According to rVV10, GeSc2Te4 (R-3m, No. 166) (ε_biax = +1.5% in the (0001) plane) (remark: without LO-TO splitting) has a highest phonon wavenumber at q = 0 (without LO–TO splitting) of 223 1/cm.

According to rigid-ion Morse (force field), cubic CaGeO3 perovskite (Pm-3m, No. 221) has a V/N of 10.5 Å³/atom. In experiments on CaGeO3 (Pnma), the volume is 10.32 Å³/atom (diffraction).

At the HSE06 hybrid DFT level, AlGaTa2O8 (Cm, No. 8) shows a computed band gap E_g of 5.68 eV.

According to SevenNet-0 (machine-learned potential), TaVMo2 (C2/m, No. 12) has a lowest zone-centre optic mode frequency (negative when imaginary) of 73.42 1/cm.

At the r²SCAN+D3(BJ) level, Bi3AlS6 (R3m, No. 160) (lattice fixed to that of Bi3AlSe6) (remark: without LO-TO splitting) shows a highest phonon wavenumber at q = 0 (without LO–TO splitting) of 323 1/cm.

At the r2SCAN meta-GGA level, AlGe (Cm, No. 8) shows a lattice constant a of 7.977 angstrom, a b of 2.998 angstrom, a lattice parameter c of 7.949 angstrom, a crystal density of 3.972 g cm⁻³, an average nearest-neighbor distance of 2.486 angstrom and an angle between the a and c axes of the conventional cell of 118.8 degrees.

At the HSE06 hybrid DFT level, WSiC2 (R3m, No. 160) shows a density of electronic states g(E) within roughly 0.2 eV on either side of the Fermi level of 0.313 states/eV per atom and a mean Fermi velocity ⟨v_F⟩ of 4.156 10⁵ m/s.

At the TM level, SrCd2Ag3 (P6/mmm, No. 191) (remark: doubtful: it includes the strain energy of another functional's geometry) shows a formation energy per atom of -0.17 eV atom⁻¹.

According to r2SCAN meta-GGA, CuHg2GaSe4 (I-4, No. 82) (+0.75% shear deformation between [110] and [001]) has an average nearest-neighbor distance of 2.478 angstrom, a shortest Ga–X distance (X in the first shell) of 2.432 angstrom and a longest Ga bond length in the first coordination shell of 2.436 angstrom.

At the r²SCAN+D3(BJ) level, WC-type NbN (-1% [11-20] uniaxial strain) shows a V/N of 10.7 Å³/atom. In experiments on unstrained NbN (P-6m2), the volume is 10.44 Å³/atom (diffraction).

At the r2SCAN meta-GGA level, Hg5Se4Te (R3m, No. 160) shows a V/N of 30.7 Å³/atom.

According to PET-OMAD-S (machine-learned potential), EuGe2-type CaSi2 (remark: without LO-TO splitting) has a highest phonon wavenumber at q = 0 (without LO–TO splitting) of 441 1/cm. As measured, CaSi2 (layered Zintl phase, R-3m) has a highest zone-centre phonon of 415 cm⁻¹ (powder, Raman spectroscopy).